Calculated properties

InGaO3 (Pcca) / PBEsol / lowest Γ-point phonon frequency excluding acoustic modes (imaginary reported as negative): 48.72 1/cm
Li3PSe4 (#121) / optPBE-vdW / Debye temperature from elastic wave velocities: 212.3 K
γ-BrH4N / r2SCAN+D3(BJ) / volume: 11 Å³/atom; vs experiment: volume = 11.70 Å³/atom (diffraction)
sodium strontium arsenide (NaSrAs) (#216) / LDA / lowest Γ-point phonon frequency excluding acoustic modes (imaginary reported as negative): 155.4 1/cm
CsNa2O4Sb (#121) / r2SCAN+D3(BJ) (remark: without LO-TO splitting) / maximum zone-center phonon frequency (no LO-TO splitting): 721 1/cm
BrCsF6 (#166), (11-20)-plane biaxial strain: +0.75% / PBEsol / calculated minimum direct band gap: 3.997 eV
KMg4PAs2 (P4/mmm) / mBJ (remark: doubtful) / hole effective mass mh* harmonically averaged over directions: 0.763 m_0
Cu2ZnGeTe4 (I-4), -2% uniaxial strain along [100] / HISS+SOC / calculated minimum direct band gap: 0.959 eV / strain energy per atom: 1.640 meV per atom / uniaxial stress (+ tensile, − compressive): -0.950 GPa
intermetallic MnAu5 (#65) / r2SCAN+rVV10 / net magnetic moment μ: 0.8 μB per atom
Al4AsSb3 (Amm2), at 1 GPa / DD-RSH-CAM / calculated VBM–CBM gap: 1.1 eV
epsilon-Cu3Sn (#59), (010)-plane biaxial strain: -2.4% / PBEsol / volume: 14 Å³/atom; vs experiment: unstrained Cu3Sn (Pmmn): volume = 14.05 Å³/atom (diffraction)
intermetallic Co7In (#225), in the Rh7In lattice / r2SCAN / lowest Γ-point phonon frequency excluding acoustic modes (imaginary reported as negative): 78.03 1/cm
scandium titanium aluminum carbide (Sc2TiAlC) (#123) / RPA@r2SCAN / formation enthalpy: -0.6 eV per atom
sodium lithium magnesium sulfide (NaLiMgS2) (#156) / PBEsol (remark: doubtful) / hole effective mass mh* harmonically averaged over directions: 1.000 m_0
As2Ga5N2P (#160) / PET-OMat-S (machine-learned potential) / bulk modulus B: 81 GPa
Ni2O7PTa (#8) / r2SCAN (remark: not the ground state; doubtful) / hole effective mass mh* harmonically averaged over directions: 6.019 m_0
intermetallic Ti3WZn2 (#123) / PET-MAD-S 1.6 (machine-learned potential) / volume: 16 Å³/atom
Ag2Ga2SeSTe2 (C2) / r2SCAN / volume: 27 Å³/atom
La2GaTe (Cmcm) / PET-MAD-S 1.6 (machine-learned potential) (remark: without LO-TO splitting) / maximum zone-center phonon frequency (no LO-TO splitting): 139 1/cm
ordered BeBr1.5I0.5 (#8) / HSE06+D3 / average distance from the Br site to its 2 nearest neighbors: 2.183 Å
CsScS2O8 (P-3m1) / r2SCAN+D3(BJ)-ATM / calculated VBM–CBM gap: 4.8 eV
Ba2O6SSr (#225) / r2SCAN+D3(BJ)-ATM / me*: 0.52 m_0
AlAsIn3P3 (#38), (010)-plane biaxial strain: -1.2% / r2SCAN+D3(BJ)-ATM / strain energy per atom: 3.183 meV per atom / direction-averaged in-plane stress σip (positive for tension): -1.730 GPa
intermetallic Zr2CuPdAl2 (#12) / LDA / electronic density of states near the Fermi level (within about 0.2 eV): 1.144 states/eV per atom / maximum local spin moment: 0.000 μ_B